Computed values

Cl6 Hg1 K2 Pb1 (R3) by DFT (r2SCAN) => volume 31 Å³/atom
Mo1 Ta3 W2 (P3m1) by PET-MAD-S 1.6 (machine-learned potential) => bulk modulus 183 GPa
Al5 As2 Bi1 P2 (R3m), biaxially strained by -1.5% in the (0001) plane, cell otherwise fixed by DFT-PBEsol => density of states within about 0.2 eV of the Fermi level 0.098 states/eV per atom, energy relative to the unstrained cell 5.423 meV/atom, mean in-plane stress, positive in tension -2.505 GPa
Cu1 Pd1 Zn2 (P4/mmm) by PET-OMAD-S (machine-learned potential) (remark: doubtful: it relaxed to a cell whose proportions differ from the given one's by over 8%; without LO-TO splitting) => top optical phonon 207 cm-1
As1 F1 S1 Se4 (P1) by HSE06+D3(BJ) => bulk modulus 15 GPa
BaYAgSTe2 (Cmcm) by PET-OMAD-S (machine-learned potential) => energy of formation -1.4 eV/atom
Al2 Ga1 In2 N5 (I-4m2) by DFT (r2SCAN) => hole mass (harmonic mean over directions) 0.407 m_e
Ge2 Ir1 Sr1 (R-3m), (0001)-plane biaxial strain: +2.25% by hybrid DFT (HSE06) => volume 22 Å³/atom
AuCu (I41/amd) by DFT (LDA) (remark: doubtful: it includes the strain energy of another functional's geometry) => energy of formation 0.0 eV/atom; vs observed: AuCu (P4/mmm): formation enthalpy -18 kJ/mol
Mg2La3ScZr2O2 (Fmmm) by DFT (r2SCAN) => density of states within about 0.4 eV of the Fermi level 0.801 states/eV per atom, highest zone-centre vibration of the computed cell 410.3 cm⁻¹
InAlB2Sb2P2 (Pmm2) by BLYP (remark: doubtful: it includes the strain energy of another functional's geometry) => energy of mixing from InAlB2P4 and InAlB2Sb4 in the Pmm2 structure 67.44 meV/atom
Pb1 Se1 Te1 Zn1 (Cc) by DFT (LDA) => hole mass (harmonic mean over directions) 0.372 m_e, shear modulus (Hill average) 14.43 GPa, Young's modulus (Hill average) 38.22 GPa, Poisson's ratio (Hill average) 0.324, longitudinal speed of sound in a polycrystal 2.774 km/s
PdGaSn (F-43m) by PET-OMat-S (machine-learned potential) => volume 21 Å³/atom
Cd3 Se4 Te1 Zn2 (Cm) by DFT-PBEsol => hole mass (harmonic mean over directions) 0.163 m_e, highest zone-centre vibration of the computed cell 213.9 cm⁻¹
Al1 Si1 Ti1 (P3_212) by DFT (LDA) => density of states within about 0.2 eV of the Fermi level 0.806 states/eV per atom
ilmenite-type MgGeO3 by PET-OMAD-S (machine-learned potential) => shear modulus (Hill average) 94.89 GPa, Young's modulus (Hill average) 240.8 GPa, elastic constant C11 347.8 GPa, elastic constant C12 134.4 GPa, elastic constant C13 87.16 GPa, elastic constant C33 272.6 GPa
B1 Ga1 N1 Sb1 (P3m1) by PET-OMat-S (machine-learned potential) => elastic constant C44 39.01 GPa, Poisson's ratio (Hill average) 0.250, longitudinal speed of sound in a polycrystal 5.449 km/s, transverse speed of sound in a polycrystal 3.148 km/s, elastic Debye temperature 416.8 K
Ag1 Ba1 Pd1 Sr1 (Amm2) by PET-OMat-S (machine-learned potential) => lowest optical phonon at the zone centre (negative if imaginary) 61.12 cm⁻¹
Au1 In2 Pd1 (Fm-3m) by hybrid DFT (HSE06) => computed band gap 0.0 eV
Hf1 Pt2 S10 Ta2 (C2/m), (100)-plane biaxial strain: -1.5% by DFT (LDA) => density of states within about 0.4 eV of the Fermi level 0.282 states/eV per atom
MoNi5 (P-62m) by BEEF-vdW => density of states within about 0.2 eV of the Fermi level 1.223 states/eV per atom
C1 Cu1 N2 (Cmcm) by DFT (r2SCAN) (remark: doubtful: a missing or small moment may come from starting with too little spin, or none) => density of states within about 0.4 eV of the Fermi level 0.494 states/eV per atom
Cs1 Fe1 Ge1 K1 Te4 (I222) by PET-OMat-S (machine-learned potential) => bulk modulus 16 GPa
Al1 Cd1 Ga1 Se3 Te1 (P1), (100)-plane biaxial strain: +1.5% by DFT (LDA) => volume 27 Å³/atom